Relaxed structures from a DFT study of interstitial W in Sb2Se3 (Pnma)

They can include metastable forms and reference structures, such as a clean host or a free molecule. Learned potentials proposed many of the starting structures, and made any amorphous part.

A periodic cell (Sb48Se72W, charge -3, atomic moments summing to 0.8 μB), relaxed in r2SCAN+rVV10:
121
Lattice="0 11.9659 11.609 0 11.9659 -11.609 -12.0115 0 11.609" pbc="T T T"
Se -0.61 10.978 -7.315
Se -0.614 15.021 -7.268
Sb -1.732 8.943 -5.359
Sb -1.683 13.005 -5.345
Sb -6.314 10.906 -3.902
Se -2.492 6.965 -3.562
Se -2.464 10.998 -3.581
Se -2.423 14.985 -3.536
Sb -0.281 2.992 -1.993
Sb -0.298 6.955 -2.025
Se -5.223 9.043 -2.029
Sb -0.276 10.976 -2.043
Sb -0.192 15.014 -2.011
Sb -0.267 18.961 -1.957
Se -5.181 12.944 -1.815
Se -5.337 16.899 -1.435
Se -1.498 4.974 -0.657
Se -1.48 8.959 -0.673
Se -1.394 13.042 -0.702
Se -1.458 16.951 -0.631
Se -1.485 20.93 -0.591
Sb -7.228 12.045 -0.358
Sb -3.982 11.103 -0.058
Sb -4.304 7.137 0.315
W -6.117 9.551 0.406
Sb -4.228 14.972 0.52
Sb -4.237 18.943 0.486
Se -10.504 11.008 0.702
Se -6.714 7.143 1.342
Se -6.591 14.793 1.538
Se -6.601 18.937 1.555
Sb -11.685 13.034 2.038
Se -3.871 9.102 2.085
Se -3.494 12.789 2.144
Se -3.437 5.046 2.209
Se -3.412 20.978 2.225
Se -3.441 16.902 2.272
Se -7.069 10.756 2.446
Se -9.473 16.987 3.522
Se -9.525 8.883 3.596
Se -9.497 13.025 3.582
Sb -5.619 12.727 3.689
Sb -5.615 20.937 3.76
Sb -5.533 5.031 3.895
Sb -5.652 16.886 3.939
Sb -5.776 8.879 4.097
Se -0.615 7.009 4.315
Se -0.639 10.973 4.311
Se -0.68 18.899 4.32
Se -0.669 14.901 4.356
Se -4.409 18.98 5.117
Se -4.417 22.992 5.122
Se -4.414 3.005 5.174
Se -4.424 10.817 5.242
Se -4.284 6.827 5.328
Sb -10.237 10.985 5.344
Se -4.356 15.086 5.29
Sb -10.296 6.903 5.367
Sb -10.196 15.049 5.363
Sb -10.233 18.99 5.352
Sb -1.777 16.862 6.247
Se -7.577 1.143 6.292
Sb -1.689 5.015 6.255
Sb -1.707 8.978 6.289
Sb -1.734 12.954 6.255
Se -7.535 16.791 6.282
Se -7.484 20.923 6.271
Se -7.526 5.063 6.374
Se -7.497 12.855 6.407
Se -7.54 8.938 6.513
Se -11.369 4.932 7.319
Se -11.359 8.963 7.301
Se -11.299 12.974 7.298
Se -11.289 17.03 7.297
Sb -6.262 14.938 7.583
Sb -6.462 2.989 7.802
Sb -6.282 19.073 7.833
Sb -6.344 6.918 7.851
Sb -6.338 10.963 7.875
Se -2.445 6.991 8.113
Se -2.483 10.944 8.11
Se -2.496 14.916 8.101
Se -8.637 22.979 9.066
Se -8.537 18.934 9.176
Se -8.479 14.937 9.277
Se -8.537 2.897 9.387
Se -8.492 6.916 9.434
Se -8.511 10.915 9.399
Sb -0.31 10.968 9.672
Se -5.357 17.005 9.996
Se -5.334 12.957 10.085
Se -5.334 8.942 10.165
Sb -8.568 21.042 10.934
Se -1.489 12.966 11.002
Sb -7.739 16.959 11.02
Sb -7.75 4.708 11.138
Sb -7.719 12.988 11.111
Sb -7.693 8.871 11.266
Sb -4.248 11.024 12.017
Sb -4.228 15.057 12.086
Se -10.468 6.992 12.234
Se -10.464 10.969 12.224
Se -10.425 14.966 12.242
Se -10.451 3.013 12.258
Se -10.48 18.894 12.296
Se -6.646 15.047 13.026
Se -6.613 11.001 13.097
Sb -11.655 12.964 13.547
Sb -11.663 4.989 13.584
Sb -11.685 8.978 13.552
Sb -11.696 16.902 13.597
Sb -11.691 20.921 13.635
Se -3.478 13.027 13.828
Se -9.491 8.998 15.108
Se -9.503 12.973 15.138
Se -9.512 16.909 15.179
Sb -5.658 13.01 15.454
Sb -10.246 10.965 16.934
Sb -10.262 14.923 17.012
Se -11.31 8.99 18.905
Se -11.365 12.921 18.916

A periodic cell (Sb48Se72W, charge -1, atomic moments summing to 0.8 μB), relaxed in r2SCAN+rVV10:
121
Lattice="0 11.9659 11.609 0 11.9659 -11.609 -12.0115 0 11.609" pbc="T T T"
Se -0.643 10.977 -7.302
Se -0.633 15.012 -7.252
Sb -1.718 8.969 -5.369
Sb -1.732 13.043 -5.28
Sb -6.205 10.982 -3.784
Se -2.494 6.959 -3.562
Se -2.485 10.947 -3.54
Se -2.495 14.982 -3.463
Se -8.398 10.937 -2.208
Sb -0.339 6.965 -1.971
Sb -0.309 10.88 -1.981
Sb -0.351 3.032 -1.812
Sb -0.399 14.858 -1.804
Sb -0.243 18.962 -1.634
Se -5.351 12.959 -1.456
Se -5.354 16.954 -1.481
Se -5.317 8.945 -1.44
Se -1.562 5.049 -0.573
Se -1.514 8.928 -0.612
Se -1.503 12.784 -0.566
Se -1.611 20.898 -0.562
Sb -7.708 8.924 -0.403
Sb -7.737 12.978 -0.411
Se -1.66 16.441 -0.211
Sb -4.235 6.971 0.512
Sb -4.251 10.996 0.514
Sb -4.226 15.036 0.524
Sb -4.24 19.005 0.452
Se -10.505 10.948 0.744
Se -6.712 14.992 1.548
Se -6.621 6.948 1.553
Se -6.635 10.961 1.555
Sb -11.727 13.033 2.113
Se -3.469 4.95 2.308
Se -3.452 8.971 2.305
Se -3.497 12.989 2.312
Se -3.537 16.965 2.333
Se -3.466 20.93 2.286
Se -9.511 8.98 3.551
Se -9.51 12.979 3.573
Se -9.465 16.945 3.594
Sb -5.655 8.959 3.845
Sb -5.73 12.989 3.806
Sb -5.651 4.961 3.884
Sb -5.722 16.945 3.855
Sb -5.633 20.932 3.89
Se -0.623 14.95 4.245
Se -0.628 18.92 4.308
Se -0.661 10.937 4.409
Se -0.576 7.095 4.542
Se -4.436 2.975 5.237
Se -4.456 6.937 5.201
Se -4.537 11.025 5.151
Se -4.526 14.96 5.206
Se -4.448 18.913 5.198
Se -4.407 22.926 5.195
Sb -10.246 6.959 5.36
Sb -10.282 10.996 5.388
Sb -10.257 15.018 5.413
Sb -10.175 18.991 5.532
Sb -1.941 9.139 6.266
Sb -1.732 16.922 6.251
Sb -1.655 5.193 6.388
Se -7.532 8.951 6.429
Sb -1.835 12.942 6.396
Se -7.495 0.956 6.488
Se -7.527 4.961 6.479
Se -7.573 12.961 6.458
Se -7.535 16.954 6.506
Se -7.355 20.927 6.451
Se -11.342 4.968 7.259
Se -11.35 8.951 7.284
Se -11.342 12.954 7.309
Se -11.277 16.982 7.377
Se -10.6 20.971 7.588
Sb -6.352 6.96 7.829
Sb -6.358 10.958 7.771
Sb -6.347 14.932 7.808
Sb -6.262 18.916 7.845
Sb -6.345 2.974 7.869
Se -2.52 14.991 8.109
Se -2.425 7.166 8.221
Se -2.64 10.981 8.192
W -0.637 9.378 8.667
Se -8.536 2.971 9.398
Se -8.516 6.988 9.383
Se -8.515 10.95 9.364
Se -8.509 14.937 9.402
Se -8.457 18.905 9.406
Se -5.333 12.927 10.135
Se -5.337 8.967 10.151
Se -5.319 16.912 10.164
Se -1.527 12.976 10.977
Sb -7.74 8.953 11.187
Sb -7.71 12.921 11.196
Sb -7.703 16.907 11.199
Sb -7.708 4.969 11.25
Sb -4.242 10.958 12.07
Sb -4.217 14.937 12.1
Se -10.544 3.046 12.285
Se -10.433 6.98 12.274
Se -10.433 10.911 12.256
Se -10.409 14.874 12.333
Se -10.47 18.967 12.277
Se -6.648 6.987 13.112
Se -6.62 10.957 13.134
Se -6.611 14.908 13.128
Sb -11.586 8.962 13.65
Sb -11.653 12.902 13.604
Sb -11.719 16.839 13.624
Sb -11.635 5.044 13.699
Sb -11.726 20.881 13.685
Se -3.442 12.938 13.899
Se -9.446 8.992 15.239
Se -9.457 12.925 15.168
Se -9.45 16.96 15.153
Sb -5.608 12.968 15.472
Sb -10.254 15.003 16.931
Sb -10.254 11.04 16.978
Se -11.404 13.027 18.847
Sb -11.469 11.607 21.475

A periodic cell (Sb48Se72W, charge +1, atomic moments summing to 0.8 μB), relaxed in r2SCAN+rVV10:
121
Lattice="0 11.9659 11.609 0 11.9659 -11.609 -12.0115 0 11.609" pbc="T T T"
Se -0.62 10.957 -7.34
Se -0.662 15.014 -7.256
Sb -1.742 8.979 -5.316
Sb -1.78 13.061 -5.303
Sb -6.243 10.943 -3.82
Se -2.507 6.985 -3.525
Se -2.501 10.966 -3.531
Se -2.524 14.938 -3.488
Se -8.415 10.931 -2.206
Sb -0.334 10.925 -1.955
Sb -0.375 3.044 -1.856
Sb -0.329 6.991 -1.947
Sb -0.377 14.865 -1.921
Se -5.383 16.94 -1.522
Sb -0.159 18.755 -1.456
Se -5.329 8.94 -1.413
Se -5.365 12.949 -1.446
Se -1.558 5.059 -0.563
Se -1.53 8.962 -0.602
Se -1.53 12.865 -0.563
Se -1.619 16.686 -0.473
Se -1.548 20.747 -0.506
Sb -7.712 8.938 -0.382
Sb -7.752 12.964 -0.418
Sb -4.272 18.966 0.446
Sb -4.255 6.963 0.521
Sb -4.272 10.975 0.519
Sb -4.282 14.973 0.488
Se -10.542 10.946 0.776
Se -6.691 14.992 1.496
Se -6.636 6.946 1.576
Se -6.655 10.962 1.566
Sb -11.742 13.057 2.159
Se -3.473 4.941 2.317
Se -3.461 8.971 2.312
Se -3.521 12.998 2.3
Se -3.501 16.947 2.292
Se -3.482 20.909 2.269
Se -9.502 8.956 3.555
Se -9.512 13.002 3.583
Se -9.507 16.994 3.597
Sb -5.73 13.003 3.835
Sb -5.657 4.951 3.88
Sb -5.661 8.969 3.851
Sb -5.655 16.954 3.859
Sb -5.642 20.916 3.866
Se -0.652 14.926 4.33
Se -0.62 18.907 4.334
Se -0.655 7.097 4.543
Se -0.702 10.931 4.456
Se -4.456 2.947 5.235
Se -4.471 6.93 5.206
Se -4.534 11.041 5.161
Se -4.497 14.961 5.223
Se -4.442 18.922 5.211
Se -4.43 22.898 5.199
Sb -10.253 6.955 5.42
Sb -10.255 10.965 5.362
Sb -10.2 18.887 5.364
Sb -10.315 14.958 5.482
Sb -1.99 9.14 6.269
Sb -1.796 12.959 6.323
Sb -1.763 16.939 6.293
Sb -1.681 5.233 6.374
Se -7.53 8.966 6.428
Se -7.42 20.911 6.45
Se -7.519 0.925 6.468
Se -7.54 4.945 6.466
Se -7.57 12.976 6.46
Se -7.541 16.963 6.483
Se -11.355 4.977 7.294
Se -11.349 8.971 7.293
Se -11.366 12.949 7.278
Se -11.313 16.961 7.376
Sb -6.355 6.957 7.816
Sb -6.367 10.962 7.797
Sb -6.375 14.945 7.83
Sb -6.301 18.91 7.841
Se -10.677 20.924 7.787
Sb -6.369 2.956 7.85
Se -2.527 14.993 8.114
Se -2.616 10.968 8.211
Se -2.425 7.174 8.261
W -0.73 9.301 8.699
Se -8.564 2.948 9.378
Se -8.542 6.983 9.354
Se -8.535 10.954 9.366
Se -8.537 14.945 9.412
Se -8.469 18.895 9.436
Se -5.354 8.96 10.117
Se -5.351 12.938 10.135
Se -5.335 16.916 10.184
Se -1.546 12.991 10.976
Sb -7.747 4.976 11.177
Sb -7.739 8.947 11.172
Sb -7.73 12.922 11.19
Sb -7.714 16.905 11.227
Sb -4.25 10.962 12.072
Sb -4.246 14.94 12.111
Se -10.464 7.002 12.249
Se -10.525 3.083 12.335
Se -10.45 10.926 12.253
Se -10.463 14.863 12.349
Se -10.492 18.889 12.368
Se -6.671 6.965 13.103
Se -6.628 10.938 13.117
Se -6.63 14.896 13.144
Sb -11.707 5.055 13.62
Sb -11.644 8.975 13.582
Sb -11.695 12.899 13.584
Sb -11.697 16.829 13.761
Sb -11.772 20.907 13.79
Se -3.457 12.922 13.898
Se -9.497 8.971 15.2
Se -9.507 12.892 15.203
Se -9.475 16.924 15.201
Sb -5.63 12.944 15.474
Sb -10.263 11.018 16.964
Sb -10.282 14.959 17.039
Se -11.396 13.013 18.879
Sb -11.556 11.572 21.546

A periodic cell (Sb48Se72W, charge +3, atomic moments summing to 2.4 μB), relaxed in r2SCAN+rVV10:
121
Lattice="0 11.9659 11.609 0 11.9659 -11.609 -12.0115 0 11.609" pbc="T T T"
Se -0.633 10.937 -7.228
Se -0.634 14.972 -7.217
Sb -1.783 8.974 -5.316
Sb -1.757 12.967 -5.316
Sb -6.286 10.919 -4.055
Se -2.525 6.958 -3.499
Se -2.554 10.932 -3.545
Se -2.556 14.979 -3.548
Sb -0.351 2.959 -2.059
Sb -0.363 6.928 -1.889
Sb -0.378 10.946 -1.922
Sb -0.38 14.959 -1.922
Sb -0.364 18.978 -1.887
Se -5.346 12.956 -1.746
Se -5.43 9.023 -1.497
Se -5.425 16.882 -1.514
Sb -7.829 12.951 -1.232
Se -1.466 4.903 -0.571
Se -1.581 8.943 -0.589
Se -1.616 12.954 -0.642
Se -1.586 16.961 -0.594
Se -1.474 21.006 -0.579
Sb -7.805 8.891 -0.468
Sb -4.309 7.057 0.39
Sb -4.313 18.854 0.383
Sb -4.403 11.042 0.498
Sb -4.397 14.873 0.51
Se -10.351 11.168 0.695
Se -6.717 7.038 1.432
W -8.491 12.958 1.37
Se -6.844 11.003 1.599
Se -6.842 14.915 1.602
Sb -11.804 12.958 2.033
Se -3.486 5.059 2.212
Se -3.612 9.07 2.222
Se -3.61 16.849 2.225
Se -3.49 20.842 2.211
Se -3.555 12.957 2.309
Se -9.401 8.97 3.632
Se -9.399 16.945 3.64
Se -9.589 12.959 3.658
Sb -5.646 5.039 3.777
Sb -5.642 20.874 3.785
Sb -5.717 8.995 3.937
Sb -5.713 16.924 3.943
Sb -5.685 12.961 4
Se -0.6 6.934 4.214
Se -0.6 18.982 4.197
Se -0.661 10.952 4.303
Se -0.662 14.958 4.298
Se -4.486 3.022 5.113
Se -4.48 22.878 5.117
Se -4.448 7.018 5.172
Se -4.455 10.947 5.247
Se -4.454 14.966 5.249
Se -4.44 18.895 5.178
Sb -10.254 6.894 5.323
Sb -10.249 19.025 5.327
Sb -10.315 10.83 5.555
Sb -10.314 15.085 5.562
Sb -1.714 12.949 6.139
Sb -1.778 4.98 6.287
Sb -1.758 8.959 6.307
Sb -1.764 16.941 6.316
Se -7.544 5.052 6.354
Se -7.543 20.848 6.359
Se -7.536 8.978 6.487
Se -7.534 12.957 6.47
Se -7.534 16.923 6.492
Se -11.363 4.987 7.28
Se -11.374 8.917 7.302
Se -11.373 16.995 7.307
Se -11.39 12.953 7.359
Sb -6.283 3.012 7.544
Sb -6.34 6.968 7.803
Sb -6.34 18.927 7.805
Sb -6.347 10.97 7.851
Sb -6.344 14.928 7.863
Se -2.522 10.959 8.04
Se -2.527 14.954 8.045
Se -2.526 6.984 8.108
Se -8.609 3.057 9.051
Se -8.613 22.843 9.054
Se -8.551 6.996 9.337
Se -8.539 10.978 9.376
Se -8.542 14.923 9.376
Se -8.543 18.908 9.351
Sb -0.351 10.977 9.547
Se -5.382 8.957 10.122
Se -5.363 12.949 10.142
Se -5.379 16.95 10.127
Se -1.523 12.957 10.955
Sb -7.796 5.054 11.125
Sb -7.766 8.974 11.182
Sb -7.755 12.948 11.185
Sb -7.765 16.918 11.186
Sb -4.247 10.921 12.048
Sb -4.249 14.986 12.05
Se -10.521 10.974 12.205
Se -10.523 14.933 12.203
Se -10.353 2.79 12.297
Se -10.489 6.964 12.274
Se -10.5 18.946 12.271
Se -6.718 6.899 13.036
Se -6.628 10.932 13.128
Se -6.626 14.966 13.137
Sb -11.699 8.974 13.58
Sb -11.717 12.957 13.573
Sb -11.701 16.939 13.581
Sb -11.566 5.003 13.767
Se -3.447 12.95 13.842
Sb -11.582 20.902 13.787
Se -9.491 9.007 15.117
Se -9.512 12.955 15.104
Se -9.493 16.902 15.117
Sb -5.66 12.952 15.319
Sb -10.267 10.987 16.926
Sb -10.272 14.935 16.926
Se -7.499 12.946 17.889
Se -11.367 8.963 18.899
Se -11.386 12.955 18.873

A periodic cell (Sb48Se72W, charge +5, atomic moments summing to 0.9 μB), relaxed in r2SCAN+rVV10:
121
Lattice="0 11.9659 11.609 0 11.9659 -11.609 -12.0115 0 11.609" pbc="T T T"
Sb -0.062 12.955 -10.172
Se -0.585 10.968 -7.226
Se -0.575 14.941 -7.228
Sb -1.746 12.968 -5.353
Sb -1.793 9.049 -5.348
Sb -6.295 10.923 -4.05
Se -2.533 10.955 -3.565
Se -2.541 14.962 -3.564
Se -2.518 7.019 -3.49
Sb -0.27 3.059 -2.217
Sb -0.364 10.959 -1.903
Sb -0.369 14.948 -1.902
Sb -0.361 6.953 -1.84
Se -5.382 12.953 -1.765
Sb -0.358 18.945 -1.838
Se -5.452 9.031 -1.496
Se -5.45 16.87 -1.523
Sb -7.853 12.949 -1.183
Se -1.63 12.953 -0.652
Se -1.435 4.896 -0.604
Se -1.602 8.989 -0.576
Se -1.61 16.918 -0.578
Se -1.444 21.004 -0.617
Sb -7.843 8.872 -0.517
Sb -4.325 7.075 0.382
Sb -4.333 18.828 0.378
Sb -4.4 11.063 0.496
Sb -4.403 14.844 0.499
Se -10.267 11.217 0.703
Se -6.723 7.048 1.44
Se -6.902 11.026 1.511
Se -6.907 14.892 1.504
W -8.552 12.957 1.597
Se -3.472 5.073 2.211
Se -3.629 9.1 2.213
Se -3.638 16.815 2.212
Se -3.481 20.817 2.205
Se -3.569 12.96 2.305
Se -9.416 8.951 3.621
Se -9.407 16.96 3.63
Sb -5.646 5.034 3.76
Se -9.308 12.955 3.763
Sb -5.646 20.871 3.768
Sb -5.72 9.007 3.947
Sb -5.721 16.905 3.956
Se -0.59 6.933 4.141
Sb -5.661 12.959 4.102
Se -0.593 18.974 4.134
Se -0.668 10.944 4.315
Se -0.67 14.961 4.308
Se -4.478 3.028 5.115
Se -4.471 22.861 5.118
Sb -10.202 6.869 5.225
Se -4.459 7.039 5.155
Se -4.456 18.867 5.164
Sb -10.197 19.046 5.221
Se -4.419 10.94 5.266
Se -4.42 14.975 5.273
Sb -10.349 10.768 5.675
Sb -10.342 15.14 5.678
Sb -1.685 12.948 6.051
Sb -1.784 4.908 6.262
Se -7.549 5.052 6.339
Se -7.55 20.846 6.348
Sb -1.798 8.929 6.389
Sb -1.811 16.972 6.399
Se -7.532 8.982 6.477
Se -7.475 12.956 6.51
Se -7.536 16.919 6.491
Se -11.388 5.007 7.326
Se -11.376 8.889 7.296
Se -11.368 17.021 7.295
Se -11.37 12.952 7.352
Sb -6.293 3.005 7.547
Sb -6.35 6.961 7.787
Sb -6.352 18.932 7.793
Sb -6.326 10.947 7.899
Sb -6.326 14.947 7.912
Se -2.518 10.956 8.04
Se -2.523 14.952 8.049
Se -2.518 6.918 8.111
Se -8.626 3.049 9.048
Se -8.623 22.838 9.062
Se -8.567 7.024 9.317
Se -8.561 18.878 9.338
Sb -0.267 10.867 9.385
Se -8.534 10.979 9.381
Se -8.535 14.923 9.389
Se -5.386 8.942 10.133
Se -5.348 12.947 10.131
Se -5.382 16.963 10.145
Se -1.527 12.959 10.812
Sb -7.841 5.06 11.064
Sb -7.765 8.965 11.2
Sb -7.736 12.942 11.181
Sb -7.761 16.923 11.21
Sb -4.243 10.897 12.055
Sb -4.238 15.006 12.062
Se -10.52 11.005 12.189
Se -10.524 14.899 12.192
Se -10.273 2.741 12.313
Se -10.536 6.987 12.29
Se -10.553 18.918 12.289
Se -6.732 6.882 13.031
Se -6.618 10.924 13.134
Se -6.613 14.965 13.144
Sb -11.73 9.011 13.53
Sb -11.737 16.891 13.534
Sb -11.75 12.952 13.573
Se -3.438 12.946 13.834
Sb -11.653 5.08 13.875
Sb -11.673 20.817 13.889
Se -9.485 9.045 15.065
Se -9.527 12.952 15.097
Se -9.492 16.868 15.068
Sb -5.643 12.949 15.332
Sb -10.257 10.987 16.898
Sb -10.267 14.929 16.901
Se -7.5 12.941 17.874
Se -11.385 8.94 18.948
Se -11.391 12.954 18.871

A periodic cell (Sb48Se72W, charge +4, atomic moments summing to 1.6 μB), relaxed in r2SCAN+rVV10:
121
Lattice="0 11.9659 11.609 0 11.9659 -11.609 -12.0115 0 11.609" pbc="T T T"
Se -0.568 10.901 -7.319
Se -0.624 14.941 -7.289
Sb -1.686 12.853 -5.432
Sb -1.605 8.875 -5.296
Sb -6.297 10.914 -3.884
Se -2.375 10.852 -3.587
Se -2.524 14.86 -3.608
Se -2.441 6.986 -3.487
Se -8.523 10.904 -2.338
Sb -0.345 18.939 -2.096
Sb -0.359 14.897 -2.044
Sb -0.276 3.016 -1.857
Sb -0.282 10.934 -1.848
Sb -0.317 6.978 -1.745
Se -5.414 13.01 -1.69
Se -5.337 8.986 -1.513
Se -5.425 16.951 -1.435
Se -1.522 16.904 -0.701
Se -1.52 20.981 -0.694
Se -1.562 4.965 -0.551
Sb -7.792 12.885 -0.56
Se -1.55 12.908 -0.647
Sb -7.748 8.953 -0.523
Se -1.567 9.002 -0.536
Sb -4.313 6.969 0.252
Sb -4.242 15.04 0.431
Sb -4.261 18.952 0.442
Se -10.464 11.044 0.543
Sb -4.195 10.996 0.574
Se -6.619 6.986 1.452
Se -6.625 10.994 1.503
Se -6.647 14.891 1.467
Sb -11.671 12.962 1.981
Se -3.476 4.996 2.227
Se -3.484 8.984 2.237
Se -3.463 16.939 2.224
Se -3.455 20.948 2.222
Se -3.467 12.996 2.298
Se -9.389 9.053 3.249
Se -9.455 13.009 3.518
Sb -5.724 4.907 3.575
Sb -5.718 9.058 3.62
Se -9.474 16.973 3.57
Sb -5.628 12.972 3.912
Sb -5.626 16.946 3.876
Sb -5.617 20.941 3.861
Se -0.619 18.947 4.066
Se -0.649 6.982 4.314
Se -0.614 10.992 4.322
Se -0.556 15.032 4.311
Sb -10.156 6.986 4.617
Se -4.461 7.016 5.033
Se -4.378 18.938 5.147
Se -4.571 3.065 5.182
Se -4.56 10.916 5.197
Se -4.397 14.976 5.215
Se -4.393 22.905 5.21
Sb -10.194 11.062 5.283
Sb -10.251 14.969 5.384
Sb -10.271 18.953 5.363
Sb -1.762 4.927 6.234
Sb -1.758 9.03 6.244
Sb -1.681 13.071 6.184
Sb -1.565 17.049 6.327
Se -7.722 5.269 6.444
Se -7.492 16.974 6.382
Se -7.496 20.882 6.378
Se -7.482 0.976 6.47
Se -7.681 8.799 6.514
Se -7.497 12.965 6.465
Se -11.294 12.887 7.224
W -9.46 7.003 7.322
Sb -5.94 6.99 7.272
Se -11.127 8.927 7.337
Se -11.397 16.925 7.316
Se -11.125 5.044 7.429
Sb -6.3 14.973 7.737
Sb -6.274 18.934 7.755
Sb -6.364 2.885 8.03
Se -2.554 6.983 8.022
Sb -6.373 11.023 7.982
Se -2.521 11.065 8.008
Se -2.375 15.072 8.025
Se -8.517 15.004 9.284
Se -8.492 18.932 9.293
Se -8.61 2.98 9.405
Se -8.589 10.985 9.417
Se -8.617 6.977 9.541
Sb -0.359 11.02 9.575
Se -5.394 12.93 9.991
Se -5.334 16.929 10.117
Se -5.392 8.981 10.172
Se -1.553 13.01 10.973
Sb -7.779 13.012 11.063
Sb -7.753 16.965 11.095
Sb -7.728 4.836 11.389
Sb -7.699 9.092 11.377
Sb -4.241 10.908 12.028
Se -10.513 18.945 12.072
Se -10.464 14.89 12.151
Sb -4.201 14.911 12.17
Se -10.481 3.008 12.285
Se -10.523 6.987 12.297
Se -10.471 10.968 12.293
Se -6.644 6.975 13.132
Se -6.641 11.017 13.084
Se -6.61 14.95 13.168
Sb -11.719 16.923 13.357
Sb -11.719 20.971 13.357
Sb -11.657 12.976 13.607
Sb -11.68 4.994 13.694
Sb -11.681 8.984 13.686
Se -3.457 12.933 13.914
Se -9.395 16.88 14.866
Se -9.446 12.936 15.144
Se -9.473 8.958 15.177
Sb -5.622 12.968 15.517
Sb -10.188 14.872 16.924
Sb -10.244 10.958 16.997
Se -11.288 13.037 18.84
Se -11.388 9.004 18.929

A periodic cell (Sb24Se36W, charge +4, atomic moments summing to 1.3 μB), relaxed in r2SCAN+rVV10 with forces of up to 0.13 eV/Å left:
61
Lattice="0 0 -11.609 0 -11.9659 0 -12.0115 0 0" pbc="T T T"
Sb -4.296 -4.967 -11.151
Sb -4.263 -0.979 -11.175
Sb -4.279 -8.936 -11.138
Se -10.47 -1.062 -10.985
Se -10.507 -9.076 -10.906
Se -10.54 -5.022 -10.905
Se -6.653 -8.967 -10.068
Se -6.663 -4.97 -10.06
Se -6.614 -0.981 -10.066
Sb -11.874 -11.09 -9.801
Sb -11.879 -2.975 -9.796
Se -3.408 -10.944 -9.373
Sb -11.741 -7.036 -9.438
Se -3.412 -2.988 -9.373
Se -3.486 -6.96 -9.288
Se -9.621 -11.054 -8.114
Se -9.495 -7.024 -8.104
Se -9.623 -3.006 -8.129
Sb -5.556 -10.947 -7.766
Sb -5.571 -2.939 -7.773
Sb -5.663 -6.953 -7.725
Se -0.649 -9.071 -7.369
Se -0.658 -4.983 -7.391
Se -0.756 -1.041 -7.127
Se -4.421 -0.954 -6.369
Sb -10.203 -9.149 -6.306
Se -4.465 -8.915 -6.32
Sb -10.216 -4.955 -6.346
Se -4.48 -4.96 -6.337
Sb -10.236 -1.06 -6.3
Sb -1.768 -7.03 -5.978
Sb -1.715 -11.099 -5.309
Sb -1.725 -2.942 -5.269
Se -7.562 -10.98 -5.229
Se -7.631 -7.003 -5.207
Se -7.562 -3.012 -5.233
Se -11.54 -7.011 -4.449
Se -11.315 -10.971 -4.311
Se -11.33 -3.078 -4.288
Sb -6.416 -8.989 -3.877
Sb -6.4 -5.009 -3.919
Sb -6.426 -1.013 -3.799
Se -2.605 -5.119 -3.458
Se -2.455 -1.017 -3.481
Se -2.556 -8.912 -3.393
W -1.357 -6.984 -2.711
Se -8.574 -8.959 -2.206
Se -8.574 -4.987 -2.214
Se -8.577 -0.995 -2.23
Sb -0.195 -1.01 -1.955
Sb -11.655 -9.236 -1.808
Sb -11.612 -4.745 -1.816
Se -5.367 -10.951 -1.506
Se -5.406 -6.966 -1.459
Se -5.37 -2.981 -1.496
Se -1.421 -10.937 -0.704
Se -1.405 -3.034 -0.712
Sb -7.724 -10.98 -0.426
Se -1.62 -6.916 -0.384
Sb -7.737 -2.984 -0.428
Sb -7.726 -6.981 -0.333

A periodic cell (Sb24Se36W, charge +4, atomic moments summing to 1.5 μB), relaxed in r2SCAN+rVV10 with forces of up to 0.12 eV/Å left:
61
Lattice="0 0 -11.609 0 -11.9659 0 -12.0115 0 0" pbc="T T T"
Sb -4.178 -9.033 -11.205
Sb -4.213 -5.02 -11.242
Sb -4.242 -1.034 -11.232
Se -10.55 -1.046 -10.972
Se -10.599 -5.032 -10.916
Se -10.303 -9.002 -10.541
Se -6.589 -5.008 -10.16
Se -6.562 -9.016 -10.141
Se -6.579 -1.107 -10.076
Sb -11.939 -3.012 -9.902
Sb -11.787 -11.068 -9.519
Se -3.414 -11.017 -9.402
Se -3.424 -7.025 -9.403
Se -3.376 -3.051 -9.392
Sb -11.777 -6.954 -9.332
Sb -5.662 -11.063 -7.962
Se -9.618 -11.038 -7.999
Se -9.664 -3.003 -8.02
Sb -5.666 -6.964 -7.945
Se -9.577 -6.94 -7.909
Sb -5.508 -3 -7.852
Se -0.727 -8.995 -7.297
Se -0.718 -4.971 -7.23
Se -0.749 -0.981 -7.176
Se -4.56 -8.996 -6.557
Se -4.463 -5.079 -6.412
Se -4.459 -0.963 -6.429
Sb -10.284 -1.101 -6.271
Sb -10.379 -8.988 -6.166
Sb -10.281 -4.867 -6.207
Sb -1.978 -6.744 -5.599
Sb -1.856 -11.143 -5.444
Se -7.62 -11.09 -5.326
Se -7.61 -7.062 -5.242
Se -7.528 -3.088 -5.219
Sb -1.909 -2.932 -5.247
Sb -6.274 -9.089 -4.29
Se -11.49 -2.989 -4.26
Se -11.758 -7.231 -4.162
Se -11.636 -10.732 -4.011
Sb -6.426 -1.073 -3.856
Sb -6.396 -5.072 -3.816
Se -3.009 -8.872 -3.673
Se -2.629 -4.975 -3.546
Se -2.565 -0.992 -3.474
W -0.966 -9.027 -2.619
Se -8.583 -1.042 -2.261
Se -8.389 -9.128 -2.237
Se -8.554 -5.055 -2.248
Sb -0.395 -4.957 -2.105
Sb -0.268 -0.958 -2.01
Se -5.373 -3.038 -1.562
Se -5.328 -11.052 -1.484
Se -5.24 -7.004 -1.541
Sb -10.648 -7.92 -1.284
Se -1.309 -10.7 -0.865
Se -1.362 -7.241 -0.829
Se -1.56 -2.954 -0.666
Sb -7.765 -3.064 -0.522
Sb -7.702 -11.075 -0.444
Sb -7.562 -7.024 -0.427
